Computed values

NbS₂, 2D sheet by GFN1-xTB (tight binding) (remark: without LO-TO splitting) → highest Γ-point phonon frequency 349 cm⁻¹
YGaP2 (space group P3m1) by DFT (PBE) (remark: without LO-TO splitting) → highest Γ-point phonon frequency 334 cm⁻¹
Sc2Ta2Al3 (space group P6/mmm) by PET-OMat-S (machine-learned potential) (remark: without LO-TO splitting) → highest Γ-point phonon frequency 447 cm⁻¹
pyrite-type MgTe2 (space group Pa-3) by DFT-LDA (remark: without LO-TO splitting) → highest Γ-point phonon frequency 238 cm⁻¹
MoSSe (space group P-6m2), +0.75% biaxial strain in the (0001) plane by GFN1-xTB (tight binding) (remark: doubtful: it relaxed to a cell whose proportions differ from the given one's by over 8%; without LO-TO splitting) → highest Γ-point phonon frequency 385 cm⁻¹; vs measured: MoSSe (P3m1): highest zone-centre phonon = 442 cm⁻¹ (film, 1 layer, 10 K, Raman)
Ga₂TeSe (space group P6̄m2), at 4 GPa by PBE+D3(BJ) (remark: without LO-TO splitting) → highest Γ-point phonon frequency 318 cm⁻¹
Sr₂ZrHfO₆ (space group I4/m) by DFT (PBEsol) (remark: without LO-TO splitting) → highest Γ-point phonon frequency 816 cm⁻¹
MnPd2Al (space group Fm-3m), on the lattice of MnCu2Al by PET-OMat-S (machine-learned potential) (remark: without LO-TO splitting) → highest Γ-point phonon frequency 318 cm⁻¹
Zn4S3Se (space group P3m1), at 4.5 GPa by CHGNet 0.3.0 (machine-learned potential) (remark: without LO-TO splitting) → highest Γ-point phonon frequency 298 cm⁻¹
TiBi₂S₆ (space group Fdd2) by DFT-LDA (remark: doubtful: it relaxed to a cell whose proportions differ from the given one's by over 8%; without LO-TO splitting) → highest Γ-point phonon frequency 528 cm⁻¹
zinc-blende MgO, on the lattice of ZnO by DFT (PBE) (remark: without LO-TO splitting) → highest Γ-point phonon frequency 488 cm⁻¹; vs measured: unstrained MgO (rocksalt, Fm-3m): highest zone-centre phonon = 396 cm⁻¹ (single crystal, 300 K, infrared spectroscopic ellipsometry)
SnTi4C3Ge2 (space group P3m1) by PET-MAD-S 1.6 (machine-learned potential) (remark: without LO-TO splitting) → highest Γ-point phonon frequency 716 cm⁻¹
delta′-NbN (space group P63/mmc) by DFT (PBE) (remark: without LO-TO splitting) → highest Γ-point phonon frequency 639 cm⁻¹
Ce₂Cl₃Br₃ (space group Pm) by PET-OMat-S (machine-learned potential) (remark: without LO-TO splitting) → highest Γ-point phonon frequency 201 cm⁻¹
rock-salt AgF by DFT-LDA (remark: without LO-TO splitting) → highest Γ-point phonon frequency 214 cm⁻¹; vs measured: zone-centre TO phonon = 5.1 THz, or 170 cm⁻¹ (NaCl structure)
cubic perovskite CsCaCl₃ (space group Pm3̄m), -1.5% biaxial strain in the (110) plane by DFT-LDA (remark: without LO-TO splitting) → highest Γ-point phonon frequency 336 cm⁻¹
TaNb₄CN₄ (space group P3m1) by PET-OMAD-S (machine-learned potential) (remark: without LO-TO splitting) → highest Γ-point phonon frequency 663 cm⁻¹
Ga₂BAs₃ (space group Imm2), -3% biaxial strain in the (010) plane by MACE-MPA-0 (machine-learned potential) (remark: without LO-TO splitting) → highest Γ-point phonon frequency 391 cm⁻¹
Co₂Cl₃Br₃, 2D sheet by DFT (PBE) (remark: without LO-TO splitting) → highest Γ-point phonon frequency 333 cm⁻¹
LaSbAl₂O₆ (space group R32) by SevenNet-0+D3(BJ) (machine-learned potential) (remark: without LO-TO splitting) → highest Γ-point phonon frequency 743 cm⁻¹
W₂SeTe₃, 2D sheet, +1.5% uniaxial strain in its plane, at right angles to a shortest lattice vector by PET-OMat-S (machine-learned potential) (remark: without LO-TO splitting) → highest Γ-point phonon frequency 258 cm⁻¹
Pb₂WTeO₈ (space group I4̄) by SevenNet-0 (machine-learned potential) (remark: without LO-TO splitting) → highest Γ-point phonon frequency 848 cm⁻¹
SbVC₂ (space group P6₃mc) by PET-OMat-S (machine-learned potential) (remark: without LO-TO splitting) → highest Γ-point phonon frequency 617 cm⁻¹
zinc-blende ZnSe (space group F-43m), +3% biaxial strain in the (001) plane by DFT (PBE) (remark: without LO-TO splitting) → highest Γ-point phonon frequency 207 cm⁻¹; vs measured: unstrained ZnSe (zincblende, F-43m): highest zone-centre phonon = 207 cm⁻¹ (Raman scattering)
KZnP (space group P6₃/mmc), +2% biaxial strain in the (0001) plane by DFT (PBE) (remark: without LO-TO splitting) → highest Γ-point phonon frequency 279 cm⁻¹
B3 AlP, +1.2% biaxial strain in the (110) plane by SevenNet-l3i5+D3(BJ) (machine-learned potential) (remark: without LO-TO splitting) → highest Γ-point phonon frequency 402 cm⁻¹; vs measured: unstrained AlP (zincblende, F-43m): zone-centre TO phonon = 54.5 meV
H₂FeO₂, 2D sheet by r2SCAN meta-GGA (remark: without LO-TO splitting) → highest Γ-point phonon frequency 3848 cm⁻¹
HfTiO₄ (space group P2₁/c), +2% uniaxial strain along [100], other dimensions held by PET-MAD-S 1.6 (machine-learned potential) (remark: without LO-TO splitting) → highest Γ-point phonon frequency 776 cm⁻¹
HfZr (space group P-6m2), -4.5% biaxial strain in the (0001) plane, other dimensions held by r2SCAN meta-GGA (remark: without LO-TO splitting) → highest Γ-point phonon frequency 154 cm⁻¹
MoZr2N3 (space group P-3m1) by PET-MAD-S 1.6 (machine-learned potential) (remark: without LO-TO splitting) → highest Γ-point phonon frequency 560 cm⁻¹
HfZr₃Se₈ (space group P4̄3m) by MACE-MPA-0 (machine-learned potential) (remark: without LO-TO splitting) → highest Γ-point phonon frequency 215 cm⁻¹
BaZrS₃ (space group P6₃/mmc) by PET-OMat-S (machine-learned potential) (remark: without LO-TO splitting) → highest Γ-point phonon frequency 354 cm⁻¹